DFT results

| compound | symmetry | case | theory | remark | result | expt. |
|---|---|---|---|---|---|---|
| ditungsten nitride | P-31m | - | DFT-PBEsol | doubtful | density of electronic states g(E) within roughly 0.2 eV on either side of the Fermi level 0.517 states/eV per atom | - |
| zinc-blende ZnS | F-43m | at 6 GPa | DFT-r2SCAN | - | V/N 18.2 A^3/atom | ZnS (F-43m) at ambient pressure: volume 19.09 Å³/atom (diffraction) |
| CaSnCl4 | P4/nmm | at 4 GPa | DFT (LDA) | - | m_e* 0.49 m_0 | - |
| LuScAl₂O₆ | I-42m | at the lattice parameters of LaScAl₂O₆ | PBEsol0 | - | theoretical direct gap E_g,dir 5.290 eV | - |
| wurtzite aluminium nitride | P6₃mc | +2.4% equibiaxial strain in (11-20) | GW (G₀W₀@PBE) | - | theoretical band-gap energy 5.49 eV | unstrained AlN (2H, P63mc): band gap 6.2 eV (300 K) |
| dipalladium silicide | P-62m | at 7.5 GPa | PET-OMat-S (machine-learned potential) | - | lowest ω_opt(Γ) (< 0 if imaginary) 48.10 cm-1 | - |
| WMoS₃Se | P3m1 | - | DFT-HSE06 | - | theoretical direct gap E_g,dir 2.161 eV | - |
| CdZnNI | R3m | - | SevenNet-0 (machine-learned potential) | - | V/N 21.2 A^3/atom | - |
| PbZnSTe | R3m | - | MACE-MPA-0 (machine-learned potential) | - | V/N 30.8 A^3/atom | - |
| LuGaSn | Imma | at 1.5 GPa | DFT-PBE | - | first-shell Sn bond distance (max.) 3.495 Å; volumetric strain -2.554 % | - |
| Pb2SnS3 | P-3m1 | - | DFT-HSE06 | - | theoretical direct gap E_g,dir 0.525 eV | - |
| In₃Ga₂P₄As | R3m | - | DFT-r2SCAN | doubtful: it includes the strain energy of another functional's geometry | heat of formation -0.39 eV per atom | - |